We ran r2SCAN meta-GGA on SrCaRuCuZn6 (space group Cm) and found that its volume is 20.1 Å^3/atom.
We ran EAM (force field) on the (1 1 0) face of Au1 Fe2 Pt1 (space group P4/mmm) (3.8 Å film) and found that its surface formation energy is 2.06 J/m².
We ran HSE12s on the (11-20) surface of MnFe2Ni (space group P3m1) (6.1 Å film) (remark: doubtful: it includes the strain energy of another functional's geometry) and found that its surface formation energy is 0.91 J/m².
We ran r2SCAN meta-GGA on a neutral Sc-on-Ni antisite in Sc4Ru2NiGa (space group R-3m) (32-atom cell, from the pure elements) and found that its defect formation energy is 1.84 eV.
We ran vdW-DF2 on the (0 1 0) face of C6 Nb2 Sc3 Ta1 (space group C2/m) (4.8 Å film) and found that its E_vac − EF is 4.28 eV.
We ran HSE06 hybrid DFT on the (112̄0) face of Al2 In2 N3 P1 (space group P3m1) (6.8 Å film) and found that its ionization potential is 5.30 eV.
When the (1 1 0) face of Cu1 Hf1 Pd1 (space group I4mm) (9.5 Å film) is calculated with HISS, the density of states within about 0.2 eV of the Fermi energy is 0.357 states/eV per atom.
We ran DFT (PBEsol) on Co3 Ni6 Pd1 (space group P2₁/m) and found that its volume is 10.9 Å^3/atom.
When Na4 S1 Se3 Sr2 (space group Cm) is calculated with r2SCAN meta-GGA, the electron band mass is 0.26 mₑ.
When Janus SnSSe (space group P3m1) is calculated with DFT-LDA (remark: doubtful: it includes the strain energy of another functional's geometry), the E_form is -0.41 eV atom⁻¹.
When a S_Cl⁰ center in Cl2 Mn2 S1 (space group C2/m) (30-atom cell) is calculated with r2SCAN meta-GGA, the net spin magnetization integrated over the cell is 1 μB and the largest local spin magnetic moment μ_spin is 4.473 μB.
We ran HISS on the (11-20) surface of CuCoS2 (space group R-3m) (8.3 Å film) (remark: doubtful: it includes the strain energy of another functional's geometry) and found that its surface formation energy is 0.96 J/m².
When a Pb_Ru center in CsCl-type ruthenium monosilicide (space group Pm3̄m) (12.5% Pb) is calculated with r2SCAN meta-GGA, the density of states within about 0.4 eV of the Fermi energy is 0.577 states/eV per atom.
When I1 Pt1 Sr2 (space group P2₁/m) is calculated with MACE-MPA-0 (machine-learned potential), the polycrystalline shear modulus in the Voigt-Reuss-Hill approximation is 12.57 GPa, the Hill Young's modulus EH is 32.61 GPa, the Poisson's ratio νH in the Hill approximation is 0.297, the isotropic aggregate VP is 2.665 km/s, the transverse sound velocity vt of the polycrystalline aggregate is 1.432 km/s and the Debye characteristic temperature from elastic data is 147.4 K.
We ran PET-OMat-S (machine-learned potential) on Bi2 Hf2 Pd1 Ru1 (space group I4̄2d) and found that its lowest optical phonon frequency at Γ (imaginary shown as negative) is 70.36 1/cm.
We ran DFT (PBEsol) on Fe1 P1 Ta4 (space group P4/mcc) and found that its density of states within about 0.4 eV of the Fermi energy is 0.845 states/eV per atom.
We ran HSE06 hybrid DFT on a V_Ta⁰ center in tantalum dioxyfluoride (space group Imma) (32-atom cell, from the pure elements) (remark: doubtful: it includes the strain energy of another functional's geometry) and found that its defect formation energy is 16.61 eV.
We ran r2SCAN+D3(BJ) on a neutral Ga interstitial in Ga8Te3SeS4 (space group P1) (32-atom cell, from the pure elements) and found that its defect formation energy is 1.72 eV.
When O5 Sr1 Ti1 V1 (space group C2/c) is calculated with r2SCAN meta-GGA (remark: doubtful: differences from other cells or methods may come from unequal k-meshes, smearings or other settings), the largest local spin magnetic moment μ_spin is 0.704 μB.
We ran r2SCAN+D3(BJ)-ATM on a Si_Al center (next to 2 As and 2 P) in Al4 As5 Ga3 P2 (space group I4̄m2) (1 in 8) and found that its ΔE_sub is 2.09 eV.
When the (1 1 0) face of double perovskite barium calcium tungstate (space group Fm3̄m) (5.9 Å film) is calculated with DFT (PBEsol), the computed VBM–CBM gap is 2.82 eV. As measured, bulk Ba2CaWO6 (I4/m) has a band gap of 3.6 eV (powder, diffuse reflectance).
We ran HSE06 hybrid DFT on a Zr_Ta center in O8 Ta2 Zn3 (space group C2/c) (1 in 4) and found that its computed max. energy gap near EF is 4.902 eV, its computed energy separation between the highest filled and lowest empty states is 0.262 eV, its net spin magnetization integrated over the cell is 1 μB and its largest local spin magnetic moment μ_spin is 0.486 μB. Experimentally, undoped O8 Ta2 Zn3 (C2/c) has a band gap of 4.5 eV (powder, UV-Vis diffuse reflectance).
When Nb1 Se1 Sn1 Te3 (space group Pm) is calculated with DFT-LDA, the computed VBM–CBM gap is 0.00 eV.
When the (112̄0) face of C2 Cu1 N1 Zr4 (space group R3̄m) (4.9 Å film) is calculated with HSE06 hybrid DFT, the E_vac − EF is 3.00 eV.
We ran DFT (PBEsol) on Fe9 Hf2 Zr1 (space group R3̄m) and found that its lattice parameter a is 4.796 Å and its unit-cell parameter c is 23.42 Å.
We ran HSEsol on Ge4 Ir1 Rh3 (space group Pm) and found that its density of states within about 0.4 eV of the Fermi energy is 0.361 states/eV per atom.
We ran r2SCAN meta-GGA on the (0 1 0) face of Cl1 N2 Sr2 (space group C2/c) (8.1 Å film) and found that its electron affinity χ is 1.29 eV.
We ran HISS+SOC on the (1 0 0) face of Ir1 O4 Ta1 (space group C2/m) (11.9 Å film) and found that its electron affinity χ is 4.31 eV.
When the (1 1 0) face of fcc ruthenium metal (16.0 Å film) is calculated with SevenNet-l3i5 (machine-learned potential), the surface formation energy is 3.12 J/m².
When Ta2Sn4Pt2PSe15 (space group Cm) (close pair) is calculated with HSE06 hybrid DFT, the density of states within about 0.4 eV of the Fermi energy is 0.222 states/eV per atom.
We ran DFT (PBEsol) on a (001) surface slab of silver nickelate (about 7 Å thick (on the ordered crystal's own axes), with Na for the outermost Ag) and found that its computed VBM–CBM gap is 0.00 eV.
When an In_Si center in Pt1 Si1 Zr1 (space group Pnma) (1 in 8) is calculated with optPBE-vdW, the computed energy separation between the highest filled and lowest empty states is 0.000 eV.